Cu₂CdGeO₄ (P-3m1, #164) by SevenNet-l3i5 (machine-learned potential) (remark: doubtful: it includes the strain energy of another functional's geometry) => formation energy from the elements -0.62 eV per atom
lanthanum neodymium oxide LaNdO₃ (P3m1, #156), +1.6% biaxial strain in the (0001) plane, other dimensions held by LDA => largest on-site spin moment 2.812 μB, energy difference ΔE with respect to the unstrained lattice 7.936 meV per atom, mean in-plane normal stress in the tension-positive convention 5.548 GPa
Cd3ZnS2Se2 (Pm), +1.5% uniaxial strain along [010] by Stillinger-Weber (force field) => energy difference ΔE with respect to the unstrained lattice 1.618 meV per atom, uniaxial stress σ (positive in tension) 1.406 GPa
PtCu₂Al₃ intermetallic (P4/mmm, #123) by EAM (force field) => stiffness matrix element C11 61.76 GPa, stiffness matrix element C12 99.08 GPa, stiffness matrix element C13 86.13 GPa, stiffness matrix element C33 181.8 GPa, stiffness matrix element C44 42.83 GPa
titanium tungsten oxide TiWO₅ (Pmn2₁, #31) by PET-OMAD-S (machine-learned potential) => mean atomic volume 13.1 A^3/atom
vanadium(III) oxybromide, atomically thin sheet, +2% biaxial strain in its plane by PBEsol => mean nearest-neighbour (NN) spacing 2.156 Å, vertical height h between the lowest and highest atoms 5.135 Å, minimum first-shell coordination distance d_min of V 1.982 Å, distance from vanadium to the furthest atom in its first coordination sphere 2.078 Å
TaW intermetallic (Cmmm, #65) by PBE => average DOS within approximately ±0.4 eV of the Fermi level 0.737 states/eV per atom
cobalt(II) oxide (R3m, #160), -1% biaxial strain in the (0001) plane by PBEsol => strain perpendicular to the (0001) plane 1.063 %
MgPbO2, sheet, +4% biaxial strain in its plane by PET-OMat-S (machine-learned potential) => energy difference ΔE with respect to the unstrained lattice 34.47 meV per atom, avg. in-plane σ2D (tension > 0) 9.382 N/m
lithium cuprate (C2/c, #15), -0.5% uniaxial strain along [100] by WC => average DOS within approximately ±0.2 eV of the Fermi level 0.598 states/eV per atom
Mn₄NiZn₅ intermetallic (Cmmm, #65), +3% biaxial strain in the (001) plane, other dimensions held by PBEsol (remark: doubtful) => energy difference ΔE with respect to the unstrained lattice 12.71 meV per atom
Fe₂PtPdNi₄ intermetallic (Pmmm, #47), -1% biaxial strain in the (001) plane by EAM (force field) => mean atomic volume 11.8 A^3/atom
C (R-3) by CHGNet 0.3.0 (machine-learned potential) => ΔE vs. the cubic diamond phase 859.1 meV per atom
manganese mercury oxide MnHg₄O₅ (P3m1, #156) by PBE+U => formation energy from the elements -0.79 eV per atom
STO (P6₃/mmc, #194), -1% uniaxial strain along [1-100] by MACE-MPA-0+D3(BJ) (machine-learned potential) => energy difference ΔE with respect to the unstrained lattice 0.196 meV per atom, uniaxial stress σ (positive in tension) -1.405 GPa
magnesium oxide, +1.5% biaxial strain in the (111) plane by LDA => lowest optical phonon frequency at Γ (imaginary shown as negative) 383.9 1/cm, mean clamped-ion dielectric constant 3.217, long-wavelength index of refraction (isotropic average) 1.794, birefringence Δn (ne − no) -0.009; vs observed: unstrained MgO (Fm-3m): refractive index = 1.74 (mean index); unstrained MgO (rocksalt, Fm-3m): electronic permittivity = 2.95 (single crystal, 295 K, infrared reflectance)
ordered Ba₀.₅Sr₀.₅Zr₀.₅Ti₀.₅O₃ (I-4, #82) by PBE => computed electronic band gap 2.58 eV
NiCuSe2S2 (P2/m) by PBEsol => minimum first-shell coordination distance d_min of S 2.107 Å, distance from sulfur to the furthest atom in its first coordination sphere 2.500 Å
ordered TiSi₀.₇₅Ge₀.₂₅ (Pmmm, #47), +1% biaxial strain in the (010) plane by PBEsol => average DOS within approximately ±0.4 eV of the Fermi level 0.595 states/eV per atom, mean in-plane normal stress in the tension-positive convention 2.151 GPa
silver bismuth oxide AgBiO₂ (C2/c, #15), on the lattice of KBiO2 by PBE => mean nearest-neighbour (NN) spacing 2.087 Å, mean distance between the silver site and the 6 closest atoms 2.924 Å
RuAl₄ intermetallic (C2/m, #12), at 10 GPa by r2SCAN => mean atomic volume 13.9 A^3/atom
cadmium tin oxide CdSnO₂ (P4/nmm, #129), at 0.5 GPa by LDA => computed smallest direct gap 1.234 eV
chromium titanium silicide Cr₃TiSi₄ (R3, #146) by PBEsol => formation energy from the elements -0.41 eV per atom
olivine lithium manganese arsenate, +1% uniaxial strain along [001], other dimensions held by PBE (remark: not the ground state) => net magnetization 0.71 μB/atom